{"compound": "AgLiCs2Br3Cl", "space_group": "P4mm", "method": "HSE06", "onset energy of strong light absorption (abs. coeff. 10/μm) [eV]": 5.165, "reflectance (589 nm) [%]": 7.144, "index of refraction at 589 nm": 1.730, "Im(ñ) at 589 nm": 0.000, "index of refraction at 193 nm": 2.117, "Im(ñ) at 193 nm": 0.278}
{"compound": "MnTlLi2Br6(100) surface", "space_group": "P-1", "system": "10.4 Å thick", "method": "PBEsol", "remark": "doubtful: the cells may differ in a second way, such as a distortion that only some of them made, so their differences needn't come from the stated change", "electron affinity [eV]": 5.72}
{"compound": "LuSbO4", "space_group": "P4/nbm", "method": "MACE-MPA-0 (machine-learned potential)", "formation energy per atom [eV atom⁻¹]": -2.54}
{"compound": "rubidium calcium chloride (RbCaCl3)", "space_group": "I4/mcm", "system": "(100) surface plane, 14.7 Å thick", "method": "PBEsol", "electron affinity [eV]": 2.14}
{"compound": "Al3Rh2Fe(110) surface", "space_group": "P4/mmm", "system": "6.2 Å thick", "method": "HISS", "computed electronic band gap [eV]": 0.00}
{"compound": "AgGaO2", "space_group": "I-42d", "experiment": "AgGaO2 (Pna21): volume 13.59 Å³/atom (293 K, diffraction)", "method": "PBEsol", "cell volume per atom [Å3/atom]": 13.4}
{"compound": "IrPdSi2", "space_group": "P21/m", "system": "(110) surface, 8.8 Å film", "method": "HISS", "computed electronic band gap [eV]": 0.00}
{"compound": "Mg4CuZn", "system": "(100) film, about 13 Å thick, with Cd for the outermost Mg", "method": "HSE06", "density of states within about 0.2 eV of the Fermi energy [states/eV per atom]": 0.311}
{"compound": "Sn2CuAu", "space_group": "P3m1", "system": "antimony incorporated on the tin sublattice (Sb_Sn) (site 1 of 8), substituted fraction x = 1/24", "method": "r²SCAN+SOC", "density of states within about 0.4 eV of the Fermi energy [states/eV per atom]": 0.333}
{"compound": "SnGe4SSe4", "space_group": "R3m", "method": "PET-OMAD-S (machine-learned potential)", "formation energy per atom [eV atom⁻¹]": -0.29}
{"compound": "Ag2TeI4(101) surface", "space_group": "I4/m", "system": "11.0 Å thick", "method": "PET-MAD-S 1.6 (machine-learned potential)", "surface energy per unit area [J/m2]": 0.09}
{"compound": "HgCsBrI2(010) surface", "space_group": "P21/m", "system": "10.1 Å thick", "method": "PBEsol", "ionization energy [eV]": 5.96}